Within r²SCAN+U, Ca2CoMoO6 [P21/c] is found to have a volume of 11.6 Å3/atom. Within r²SCAN+U, CuMg11Ni12O24 [Cm] is found to have a volume of 9.2 Å3/atom. Ca15OsO16 [Im-3m] was studied in r²SCAN, where its volume equals 13.4 Å3/atom. ZrAl2 [P6/mmm] was studied in r²SCAN, where its volume equals 17.9 Å3/atom. Within OFR2, VMo2Si6 [Immm] is found to have a volume of 13.1 Å3/atom. In the lab, C7N2S2F5 (C2/c) shows a volume of 13.67 Å³/atom (180 K, diffraction). Within r²SCAN+rVV10, C7N2S2F5 [C2/c] is found to have a volume of 12.9 Å3/atom. Mg2SnTe2I2 [P-3m1] was studied in r²SCAN+rVV10, where its volume equals 31.7 Å3/atom. ThMg2Ni9 [R-3m] was studied in r²SCAN, where its volume equals 13.3 Å3/atom. Within r²SCAN+rVV10, NdBi15SbOSe10 [Pm] is found to have a volume of 30.6 Å3/atom. BaPbSnF6 [P4/nmm] was studied in r²SCAN+U, where its volume equals 17.4 Å3/atom. As measured, Ca2GeO4 (Pnma) has a volume of 14.46 Å³/atom (295 K, diffraction). Within r²SCAN, gamma-Ca2GeO4 is found to have a volume of 14.4 Å3/atom. La2N3H3 [P-1] was studied in r²SCAN, where its volume equals 14.5 Å3/atom. Within r²SCAN, Pr8RhV4O20(AsO4)3 [I-42m] is found to have a volume of 14.8 Å3/atom. Within HSE06+D3, LiMg2InTe4 [I-4] is found to have a volume of 31.5 Å3/atom. Co13Zn2GeN3 [C2/m] was studied in r²SCAN, where its volume equals 10.4 Å3/atom. Within r²SCAN, K2CuNbOTe3 [P21/c] is found to have a volume of 31.3 Å3/atom.